Calculated properties

According to LDA, LaTiO₂S (space group P4/mmm, #123) (remark: doubtful: it includes the strain energy of another functional's geometry) has a formation energy of -2.8 eV/atom.

According to r²SCAN, ScCu₂InO₄ (space group P3̄m1, #164) has a formation energy of -2.0 eV/atom.

At the PBEsol level, ordered Mg₀.₂₅Zn₀.₇₅S (space group Pm, #6) shows a formation energy of -1.0 eV/atom.

According to PBEsol, Zr₂GeSiO₈ (space group P3m1, #156) has a formation energy of -2.6 eV/atom.

At the PBEsol level, ZrTaC₂ (space group P4/mmm, #123) shows a formation energy of -0.8 eV/atom.

At the TPSS level, ZrS₂ (zirconium(IV) sulfide) (space group Fd3̄m, #227) (remark: doubtful: it includes the strain energy of another functional's geometry) shows a formation energy of -1.6 eV/atom. Measurements on ZrS2 (α, P-3m1) find a formation enthalpy of -577.39 kJ/mol, or -1.9948 eV/atom (298 K).

According to PBE, BaIn4Ge3 (space group P4/mmm) has a formation energy of -0.1 eV/atom.

According to r²SCAN+rVV10, NbWSe4 (space group P-3m1) (remark: doubtful: it includes the strain energy of another functional's geometry) has a formation energy of -0.8 eV/atom.

At the PBE level, Zr₄Co₇Ge₆ (space group Im3̄m, #229) shows a formation energy of -0.6 eV/atom.

According to WC, GeC (space group Cm) has a formation energy of 0.8 eV/atom.

At the AM05 level, InBPSb (space group Pmm2, #25) (remark: doubtful: it includes the strain energy of another functional's geometry) shows a formation energy of 0.2 eV/atom.

According to PBE, Cs₃YbF₆ (space group Fm3̄m, #225) (remark: doubtful) has a formation energy of -3.1 eV/atom.

According to PW91, HfMo₂N₃ (space group Cm, #8) (remark: doubtful: it includes the strain energy of another functional's geometry) has a formation energy of -0.8 eV/atom.

At the PBEsol level, BaMgC₂O₆ (space group R3̄m, #166) shows a formation energy of -2.3 eV/atom. Measurements on it find a formation enthalpy of -2351 kJ/mol (powder, 298.15 K, temperature dependence of the solubility product).

At the SevenNet-0 (machine-learned potential) level, Rb₂PbSnF₆ (space group P4/mmm, #123) shows a formation energy of -2.5 eV/atom.

According to r²SCAN+D3(BJ), NbWMo₂S₈ (space group Pmm2, #25) has a formation energy of -1.1 eV/atom.